DFT results

Q: What does DFT-r2SCAN give for MgZn4InAlO8 [Pm]?
A: The net magnetization is 0.00 μB/atom.

Task: estimate the r2SCAN+rVV10 result for Li2ZnIn4Se4S2 [P-3m1].
Answer: heat of formation -0.87 eV/atom

Task: estimate the DFT-r2SCAN result for Ba2OsO5 [Pnma] (no spin).
Answer: average volume per atom 14.9 Å3/atom

Q: What does DFT-r2SCAN give for Sc17Ti18N36 [C2/m]?
A: The net magnetization is 0.00 μB/atom.

Q: What does r2SCAN+rVV10 give for orthorhombic ScOBr [No. 62]?
A: The heat of formation is -3.00 eV/atom.

Task: estimate the DFT-r2SCAN result for the (001) surface of MgZrSb [I4/mmm].
Answer: γ$_{surf}$ 0.57 J/m2

Task: estimate the DFT-r2SCAN result for rhombohedral ZnAl$_2$Zr$_6$N$_9$ [No. 160].
Answer: average volume per atom 11.8 Å3/atom

Q: What does a learned potential, on a structure that the potential relaxed and DFT didn't give for tetragonal NbWO$_4$ [No. 119]?
A: The volume of the MLFF-optimized structure without DFT optimization is 11.10 Å3/atom, the ΔE$_f$ with both energy and relaxation from an ML potential instead of DFT is -2.277 eV/atom and the ML-potential decomposition energy (negative if stable, structure relaxed by the potential and not by DFT) is 160 meV/atom.

Task: estimate the DFT-r2SCAN result for rhombohedral BiInO$_3$ [No. 161].
Answer: shear modulus G 31 GPa and elastic modulus 84 GPa

Task: estimate the DFT-r2SCAN result for the (101) facet of orthorhombic Co$_2$P [No. 62].
Answer: WF 4.70 eV

Task: estimate the DFT-HSE06 result for rhombohedral CdGa$_2$SiN$_4$ [No. 148].
Answer: theoretical smallest valence-to-conduction band separation at the same k-point 2.93 eV

Task: estimate the r2SCAN+rVV10 result for tetragonal In$_5$Bi$_3$ [No. 140].
Answer: average volume per atom 28.2 Å3/atom

Q: What does DFT-r2SCAN give for tetragonal ZnGa$_2$GeN$_4$ [No. 121] (temperature: 300)?
A: The lattice thermal conductivity along the most conductive direction at 300 K (BTE, r2SCAN) is 91.82 W/mK, the Tr(κ$_L$)/3 of the isotopically pure material at 300 K (BTE, r2SCAN functional) is 98.00 W/mK, the four-phonon scattering fraction for heat-carrying modes at 300 K from the Boltzmann transport equation with r2SCAN is 3.4 %, the thermal-conductivity-weighted median phonon mean free path at 300 K from r2SCAN BTE calculations is 354.8 nm, the lattice contribution to the thermal conductivity along a at 300 K (Boltzmann transport, r2SCAN functional) is 86.90 W/mK and the κ$_{lat}$,b (300 K, BTE, r2SCAN) is 86.90 W/mK.

Task: estimate the r2SCAN with independent particles and G0W0's gap result for trigonal BaMg$_2$P$_2$ [No. 164].
Answer: spread in the absorption edge across light polarizations 0.00 eV, electronic contribution to the relative permittivity at the independent-particle level 6.71, maximum theoretical power conversion efficiency (PCE) of a solar absorber layer 500 nm thick 4.8 % and absorption coefficient at 589 nm 0.00 per μm

Q: What does DFT-r2SCAN give for Mg2Ni9Ga8 [I4/m]?
A: The r2SCAN plasma frequency is 4.82 eV, the ρ(300 K) for 8 nm × 8 nm wire from r2SCAN is 24.5 μΩ cm, the phonon-limited resistivity at 77 K from the Ziman formula (r2SCAN) is 3.25 μΩ cm, the r2SCAN Drude scattering time τ at 300 K is 11.4 fs, the r2SCAN relative temperature coefficient of the electron-phonon resistivity, d(ln ρ)/dT, at 300 K is 0.356 % per K and the ρ$_{max}$/ρ$_{min}$ over crystal directions is 1.31.

Task: estimate the r2SCAN+rVV10 result for tetragonal MnTe [No. 129].
Answer: compression modulus 19 GPa
When MnTe (P63/mmc) is measured, the bulk modulus is 54 GPa.

Task: estimate the AMSET without the carriers' screening of phonons (r2SCAN's bands fitted to HSE06's, with spin-orbit coupling) result for monoclinic Te$_2$Se [No. 14] (temperature: 300, bands: hse06, carriers: holes, doping: 19).
Answer: μ$_p$ at 300 K from AMSET 41 cm² V⁻¹ s⁻¹, AMSET hole mobility along the second-best axis at 300 K 45 cm² V⁻¹ s⁻¹, fraction of hole scattering due to polar phonons in the pure crystal at 300 K 91 %, hole POP scattering rate at 300 K (undoped crystal) 56.4 per ps, μ$_h$ (p = 10¹⁹ cm⁻³, 300 K, AMSET) 33 cm² V⁻¹ s⁻¹ and σ (p = 10¹⁹ cm⁻³, 300 K, AMSET) 53 S/cm

Task: estimate the DFT-r2SCAN result for hexagonal GaNb$_4$N$_3$ [No. 194].
Answer: theoretical E$_{gap}$ 0.00 eV

Task: estimate the r2SCAN+rVV10 result for hexagonal BeSe [No. 186].
Answer: mass density 4.28 g/cm^3, formation energy ΔE$_{cp}$ relative to the most competing phases -940 meV/atom and E$_{coh}$ per atom 4.23 eV/atom
As measured, BeSe (F-43m) has a cohesive energy of 725 kJ/mol (heats of formation). As measured, BeSe (sphalerite, F-43m) has a density of 4.315 g/cm³.

Task: estimate the DFT-r2SCAN result for tetragonal NdCoSb$_2$ [No. 129] (remark: 4f moments left out).
Answer: net magnetization 0.00 μB/atom

Task: estimate the DFT-r2SCAN result for hexagonal Al$_2$Si [No. 194].
Answer: average volume per atom 15.6 Å3/atom

Q: What does Boltzmann equation in r2SCAN give for BaTb2PdO5 [Pnma] (temperature: 300)?
A: The orientationally averaged κ$_{lat}$ at 300 K from r2SCAN is 1.73 W/mK, the mean relative phonon linewidth at 300 K (r2SCAN) is 3.4 % and the wave-like tunneling fraction of the lattice thermal conductivity at 300 K from the Boltzmann transport equation with r2SCAN is 26.00 %.

Task: estimate the Boltzmann equation in PET-MAD, on a structure that the potential relaxed and DFT didn't, with S's mass set to 127.6 result for tetragonal GeTeS [No. 142] (temperature: 300, mass of: S, mass: 127.6).
Answer: mean phonon thermal conductivity at 300 K from ML-potential Boltzmann transport with mass substitution on one element 0.33 W/mK, largest principal value of the MLIP-BTE lattice thermal conductivity tensor at 300 K after mass substitution on one element 0.39 W/mK, smallest eigenvalue of κ$_{lat}$ (MLIP, phonon BTE, T = 300 K, one element's mass altered) 0.30 W/mK, κ$_{lat}$ anisotropy (max/min) at 300 K from the phonon BTE using an ML potential, with mass substitution on one element 1.32, average κ$_L$ at 300 K without isotope scattering (MLIP, BTE, one element's mass altered) 0.34 W/mK and phonon ⟨Γ/ω⟩ at 300 K (MLIP, BTE, modified mass for one element) 2.33 %

Task: estimate the DFT-r2SCAN result for SiO2 [C2/m].
Answer: average volume per atom 19.8 Å3/atom
In experiments on it, the volume is 19.52 Å³/atom (340 K, diffraction).

Q: What does DFT-r2SCAN give for tetragonal Co$_5$Si$_9$P [No. 82]?
A: The net magnetization is 0.00 μB/atom.

Q: What does DFT-r2SCAN give for rhombohedral Ti$_4$In$_2$B$_2$C [No. 166]?
A: The mass density is 6.07 g/cm^3, the formation energy ΔE$_{cp}$ relative to the most competing phases is 3 meV/atom, the E$_{coh}$ per atom is 5.63 eV/atom and the density of states at the Fermi energy is 0.30 per eV per atom.

Task: estimate the DFT-r2SCAN result for tetragonal Tc$_2$CuIn$_8$ [No. 123].
Answer: heat of formation -0.07 eV/atom

Task: estimate the DD-r2SCANH result for monoclinic ScAl$_7$N$_8$ [No. 8].
Answer: theoretical E$_{gap}$ 6.25 eV

Q: What does r2SCAN+rVV10 give for the (11-2) facet of monoclinic Cd$_5$P$_2$I$_4$ [No. 8]?
A: The γ$_{surf}$ is 0.32 J/m2.

Q: What does DFT-r2SCAN give for ZrTi3N4 [Cmmm]?
A: The heat of formation is -1.90 eV/atom.

Q: What does DFT-r2SCAN give for the (10-10) facet of rhombohedral ZnP$_2$N$_4$ [No. 148]?
A: The γ$_{surf}$ is 2.14 J/m2.

Q: What does r2SCAN's bands fitted to HSE06's (with spin-orbit coupling) give for cubic Ca$_3$Hg$_3$Sb$_4$ [No. 220] (temperature: 300, bands: hse06, doping: 19)?
A: The HSE06+SOC band gap of the bands used (negative for band overlap) is 0.46 eV.